## hexagonal HfTiAsP (P-6m2, No. 187), Si_As center (next to 6 Hf), 25% Si doping
WC results
density of states within about 0.4 eV of the Fermi level: 0.459 states/eV per atom

## monoclinic HfZr2TiN4 (010) surface (C2/m, No. 12), film 4.7 angstroms in thickness
r2SCAN+D3(BJ) results
density of states within about 0.2 eV of the Fermi level: 0.596 states/eV per atom

## cubic Laves phase lanthanum dialuminide, Sn_Al center, 1-in-32 replacement
r2SCAN-L results
remark: doubtful: it includes the strain energy of another functional's geometry
substitution energy: 0.0 eV

## artroeite (H2PbAlO2F3), N_O center (3-fold site), 1-in-8 replacement
hybrid DFT (HSE06) results
remark: doubtful: the result may have an error that comes from the set-up or the analysis
largest spin moment on one atom: 0.273 μB

## tetragonal CrIr2Rh (I4/mmm, No. 139)
PET-OMat-S (machine-learned potential) results
volume: 14 Å³ per atom

## monoclinic TiRuO4 (001) surface (P21/c, No. 14), film 9.7 angstroms in thickness
DFT (PBEsol) results
calculated band gap: 0.0 eV

## rhombohedral LiScC2O6 (R-3, No. 148), B_C center, 1-in-8 replacement
HISS results
calculated widest gap near the Fermi level: 5.080 eV
calculated gap between filled and empty levels: 1.926 eV
net spin moment of the cell: 1 μB
largest spin moment on one atom: 0.251 μB

## tetragonal UGeTe (I4/mmm, No. 139)
DFT (PBEsol) results
lattice constant a: 4.072 Å
lattice constant c: 16.86 Å
measured: a = 4.11 Å (X-ray powder diffraction)

## tetragonal Ca5Se4Te (I4/m, No. 87)
PET-MAD-S 1.6 (machine-learned potential) results
elastic constant C44: 27.40 GPa
Poisson's ratio (Hill average): 0.222
longitudinal speed of sound in a polycrystal: 4.869 km/s
transverse speed of sound in a polycrystal: 2.910 km/s
elastic Debye temperature: 317.7 K

## tetragonal Ti2PdAl8 (P4/mmm, No. 123)
HSEsol results
density of states within about 0.4 eV of the Fermi level: 0.368 states/eV per atom

## low cristobalite (silica), C_O center, 12.5% C doping
PBEsol+D3 results
net spin moment of the cell: 2 μB
largest spin moment on one atom: 0.542 μB

## Y2RhSn (P21/m)
DFT (PBEsol) results
energy of formation: -0.8 eV per atom

## hexagonal Mg3Y3PdCu2 (P-62m, No. 189)
DFT (r2SCAN) results
lattice constant a: 7.450 Å
lattice constant c: 4.026 Å
density: 4.918 g/cm³
mean distance to the nearest neighbour: 2.848 Å
shortest distance between two atoms: 2.705 Å

## orthorhombic Mg2PtPd3 (100) surface (Cmmm, No. 65), film 6.0 angstroms in thickness
DFT (r2SCAN) results
surface energy: 1.6 J/m²

## Hf2Zr3MoN6 (P31m), neutral Mo-on-Hf antisite, 36-atom cell
DFT (PBEsol) results
density of states within about 0.4 eV of the Fermi level: 0.387 states/eV per atom

## orthorhombic NiTi (010) surface (Pnma, No. 62), film 4.1 angstroms in thickness
DFT (PBEsol) results
surface energy: 2.3 J/m²